## triclinic K4ZnW3O12 in P-1, #2
r²SCAN results
calculated bandgap energy: 5.02 eV

## orthorhombic Mg2CdTeSe2 in Cmc2_1, #36
HSE results
calculated bandgap energy: 2.77 eV

## orthorhombic Ca2GaN in Cmcm, #63
r²SCAN results
calculated bandgap energy: 0.00 eV

## cubic CdO2 in Pa-3
HSEsol results
calculated bandgap energy: 3.04 eV

## scheelite-type SrMoO4
r2SCAN+U results
calculated bandgap energy: 4.20 eV

## rhombohedral KScS2 in R-3m, #166
r2SCAN+rVV10 results
calculated bandgap energy: 2.08 eV

## monoclinic CuGaSeS in Cc, #9
DD-r2SCANH with spin-orbit coupling results
calculated bandgap energy: 1.78 eV
experiment: CuGaSeS (I-42d): optical gap 1.92 eV (temperature not clearly stated, probably 77 K, absorption)

## tetragonal Ag2HgSiSe4 in I-42m, #121
DD-RSH-CAM with spin-orbit coupling results
calculated bandgap energy: 1.13 eV

## monoclinic Sr3CaPt in Cm, #8
r²SCAN results
calculated bandgap energy: 0.00 eV

## orthorhombic Sr2LaTa3O11 in Immm, #71
HSE results
calculated bandgap energy: 4.58 eV

## TaSbO5 in Cc
DD-r2SCANH with spin-orbit coupling results
calculated bandgap energy: 5.11 eV

## AuAsS in Pca21
HSE results
calculated bandgap energy: 0.76 eV

## cubic Y3MoO6 in Ia-3, #206
HSE results
calculated bandgap energy: 2.80 eV

## β-SnSe
HSE06 with spin-orbit coupling results
calculated bandgap energy: 0.45 eV
experiment: SnSe (orthorhombic layered, Pnma): band gap 0.98 eV (80 K, optical absorption)

## beta-AgVO3 in Cm, #8
r2SCAN+rVV10 results
calculated bandgap energy: 1.67 eV

## 3R-CaGe2 in R-3m, #166
optB86b-vdW results
calculated bandgap energy: 0.00 eV

## monoclinic AgSbS2 in C2/c, #15
HSE06 with spin-orbit coupling results
calculated bandgap energy: 1.96 eV
experiment: band gap 1.7 eV (miargyrite)

## M-fergusonite ErNbO4
HSE results
remark: 4f levels left out
calculated bandgap energy: 5.23 eV

## Ag2SiSe3 in Cmc21
HSE results
calculated bandgap energy: 1.52 eV

## orthorhombic Ag2GeTeS2 in Imm2, #44
HSE results
calculated bandgap energy: 0.97 eV

## orthorhombic In5P3Te3 in Pmm2, #25
r2SCANh results
calculated bandgap energy: 0.43 eV

## wurtzite LiBr
r²SCAN results
calculated bandgap energy: 5.64 eV
experiment: LiBr (Fm-3m): band gap 7.9 eV

## tetragonal Ti2NbSi2 in P4/mbm, #127
r²SCAN results
calculated bandgap energy: 0.00 eV

## monoclinic BiSe2 in C2/m, #12
HSE results
calculated bandgap energy: 1.24 eV

## monoclinic Cs2HfTe3 in C2/c, #15
HSE results
calculated bandgap energy: 1.71 eV

## tetragonal AgAl3As2Te2 in P-4m2, #115
G0W0 with spin-orbit coupling results
calculated bandgap energy: 1.84 eV

## PdV2O6 in P-1
r2SCAN+U results
calculated bandgap energy: 0.88 eV

## chalcopyrite AgGaTe2
G0W0 with spin-orbit coupling results
calculated bandgap energy: 1.19 eV
experiment: band gap 1.31 eV (chalcopyrite, 300 K, direct)

## PbTi2O6 in Pbcn
G0W0 with spin-orbit coupling results
calculated bandgap energy: 3.25 eV

## triclinic Bi4Ta2O11 in P-1, #2
HSE results
calculated bandgap energy: 4.07 eV

## orthorhombic AgCdGaTe3 in C222_1, #20
an optimally tuned hybrid with spin-orbit coupling results
calculated bandgap energy: 1.28 eV

## cubic AuGeTe in P2_13, #198
r2SCAN+rVV10 results
calculated bandgap energy: 0.00 eV